Simulation summary

DFT-PBEsol predicts that CuIn4 (Ccce) has an a of 6.125 Å, a lattice parameter b of 11.89 Å, a lattice parameter c of 6.154 Å, a mass per unit volume of 7.747 g/cc, a mean distance to the closest neighbouring atom of 2.711 Å and a separation of the closest pair of atoms of 2.711 Å. r²SCAN+rVV10 gives HfSeS (C2/m) (remark: doubtful: it includes the strain energy of another functional's geometry) a heat of formation of -1.72 eV atom⁻¹. DFT-PBE gives a two-dimensional crystal of zinc tungstate (C2/c) (1 layer) a CBM depth below vacuum of 4.18 eV. SevenNet-l3i5 (machine-learned potential) gives ordered Mg0.5Zn0.5O (Pmc21) a volume per atom of 12.3 Å3/atom. DFT-r2SCAN gives HfTi2SnO8 (P3m1) (remark: doubtful: it includes the strain energy of another functional's geometry) an alloy formation enthalpy from the P3m1 parent compounds HfTi3O8 and HfSn3O8 of -12.30 meV/atom. PW91 gives ordered Cd0.5Zn0.5S (R3m) a calculated minimum direct band gap of 1.373 eV. DFT-PBEsol predicts that Cd substituting for In (Cd(In)) (next to 1 P and 3 Sb) in ordered InP0.5Sb0.5 (R3m) (1 in 14) has a density of states within about 0.4 eV of the Fermi energy of 0.134 states/eV per atom. PBE+D3(BJ) predicts that the (10-10) surface of wurtzite ZnO (P63mc) (5.7 Å film) (remark: doubtful: it includes the strain energy of another functional's geometry) has an E_surf of 1.04 J/m². DFT-PBEsol predicts that the neutral Li interstitial (Li(i)) in ordered PbS0.5Te0.5 (R-3m) (28-atom cell, from the pure elements) has an energy of formation of -0.34 eV. DFT-r2SCAN predicts that ordered In0.25Ga0.25Al0.5Sb0.5As0.5 (Pm) (remark: doubtful: it includes the strain energy of another functional's geometry) has a heat of formation of -0.34 eV atom⁻¹. HSE06@PBE gives ordered Ga0.25Al0.75N (P3m1) a calculated largest E_g near the Fermi energy of 4.736 eV and a calculated energy gap between occupied and unoccupied states of 4.736 eV. Experiment gives Ga0.25Al0.75N (alloy, P63mc) a band gap of 5.2 eV (film, doped, 295 K, photoluminescence). PBE+D3(BJ) predicts that a sheet of β-InSe (P63/mmc) (3 layers) has a CBM depth below vacuum of 4.68 eV. When InSe (layered, R3m) is measured, the electron affinity is 4.45 eV (few layers).